{"compound": "AlZrC2", "space_group": "#166", "method": "PBEsol", "resistivity times mean free path, ρλ (mean over directions) [10⁻¹⁶ Ω m²]": 7.872, "resistivity times mean free path, ρλ (in the basal plane) [10⁻¹⁶ Ω m²]": 7.470, "resistivity times mean free path, ρλ (along c) [10⁻¹⁶ Ω m²]": 8.823, "Poisson's ratio (Hill average)": 0.318, "longitudinal speed of sound in a polycrystal [km/s]": 7.796, "transverse speed of sound in a polycrystal [km/s]": 4.025}
{"compound": "Ti2CuAl", "space_group": "P3m1", "method": "PBEsol", "resistivity times mean free path, ρλ (mean over directions) [10⁻¹⁶ Ω m²]": 18.88, "resistivity times mean free path, ρλ (in the basal plane) [10⁻¹⁶ Ω m²]": 14.26, "resistivity times mean free path, ρλ (along c) [10⁻¹⁶ Ω m²]": 53.55, "Poisson's ratio (Hill average)": 0.305, "longitudinal speed of sound in a polycrystal [km/s]": 6.076, "transverse speed of sound in a polycrystal [km/s]": 3.218}
{"compound": "TaMoN", "space_group": "P3m1", "method": "r²SCAN", "resistivity times mean free path, ρλ (mean over directions) [10⁻¹⁶ Ω m²]": 6.760, "resistivity times mean free path, ρλ (in the basal plane) [10⁻¹⁶ Ω m²]": 7.242, "resistivity times mean free path, ρλ (along c) [10⁻¹⁶ Ω m²]": 5.965, "Poisson's ratio (Hill average)": 0.356, "longitudinal speed of sound in a polycrystal [km/s]": 5.695, "transverse speed of sound in a polycrystal [km/s]": 2.696}
{"compound": "TiHfCN", "space_group": "#156", "method": "PBEsol", "resistivity times mean free path, ρλ (mean over directions) [10⁻¹⁶ Ω m²]": 12.39, "resistivity times mean free path, ρλ (in the basal plane) [10⁻¹⁶ Ω m²]": 19.08, "resistivity times mean free path, ρλ (along c) [10⁻¹⁶ Ω m²]": 7.280, "Poisson's ratio (Hill average)": 0.251, "longitudinal speed of sound in a polycrystal [km/s]": 6.904, "transverse speed of sound in a polycrystal [km/s]": 3.979, "lab value": "TiHfCN (alloy, Fm-3m): Poisson's ratio 0.21 (sound velocity)"}
{"compound": "ordered Ta0.5Nb0.5P", "space_group": "#187", "method": "PBEsol", "resistivity times mean free path, ρλ (mean over directions) [10⁻¹⁶ Ω m²]": 47.05, "resistivity times mean free path, ρλ (in the basal plane) [10⁻¹⁶ Ω m²]": 56.12, "resistivity times mean free path, ρλ (along c) [10⁻¹⁶ Ω m²]": 35.56, "Poisson's ratio (Hill average)": 0.244, "longitudinal speed of sound in a polycrystal [km/s]": 6.496, "transverse speed of sound in a polycrystal [km/s]": 3.782}
{"compound": "TiNbN2", "space_group": "P-6m2", "method": "r²SCAN", "resistivity times mean free path, ρλ (mean over directions) [10⁻¹⁶ Ω m²]": 12.80, "resistivity times mean free path, ρλ (in the basal plane) [10⁻¹⁶ Ω m²]": 10.38, "resistivity times mean free path, ρλ (along c) [10⁻¹⁶ Ω m²]": 24.08, "Poisson's ratio (Hill average)": 0.247, "longitudinal speed of sound in a polycrystal [km/s]": 8.919, "transverse speed of sound in a polycrystal [km/s]": 5.169}
{"compound": "Rh3Ag", "space_group": "#123", "method": "r²SCAN", "resistivity times mean free path, ρλ (mean over directions) [10⁻¹⁶ Ω m²]": 6.357, "resistivity times mean free path, ρλ (in the basal plane) [10⁻¹⁶ Ω m²]": 5.694, "resistivity times mean free path, ρλ (along c) [10⁻¹⁶ Ω m²]": 8.287, "Poisson's ratio (Hill average)": 0.297, "longitudinal speed of sound in a polycrystal [km/s]": 5.315, "transverse speed of sound in a polycrystal [km/s]": 2.854}
{"compound": "NbAl2Ir", "space_group": "#123", "method": "r²SCAN", "resistivity times mean free path, ρλ (mean over directions) [10⁻¹⁶ Ω m²]": 11.45, "resistivity times mean free path, ρλ (in the basal plane) [10⁻¹⁶ Ω m²]": 9.339, "resistivity times mean free path, ρλ (along c) [10⁻¹⁶ Ω m²]": 20.85, "Poisson's ratio (Hill average)": 0.321, "longitudinal speed of sound in a polycrystal [km/s]": 5.661, "transverse speed of sound in a polycrystal [km/s]": 2.905}